Simulation summary

Sc3BPb (Pm-3m) by PET-OMAD-S (machine-learned potential) → volume 20 Å³/atom [measured: volume 19.75 Å³/atom (diffraction)]
TiPdPtTe3Se3 (R3) by vdW-DF3-opt2 (remark: doubtful: it relaxed to a cell whose proportions differ from the given one's by over 8%) → volume 24 Å³/atom
ZnNaP (P-6m2) by DFT (r2SCAN) → volume 20 Å³/atom
BiLiS2 (R-3m), ε_biax = -0.75% in the (0001) plane by DFT (LDA) → volume 20 Å³/atom
SiS2 (Pna21) by DFT-PBEsol → volume 21 Å³/atom [measured: SiS2 (I-42d): volume 21.34 Å³/atom (diffraction)]
Au2CeSi2 (I4/mmm) by PET-OMat-S (machine-learned potential) → volume 19 Å³/atom [measured: volume 18.89 Å³/atom (diffraction)]
HgF2 (Pnma), +1% uniaxial strain along [100] by PET-OMAD-S+D3(BJ) (machine-learned potential) → volume 13 Å³/atom [measured: unstrained HgF2 (Fm-3m): volume 14.17 Å³/atom (diffraction)]
chalcopyrite silver indium telluride, P = 0.5 GPa by PET-MAD-S 1.6 (machine-learned potential) → volume 34 Å³/atom [measured: AgInTe2 (I-42d) at ambient pressure: volume 33.02 Å³/atom (diffraction)]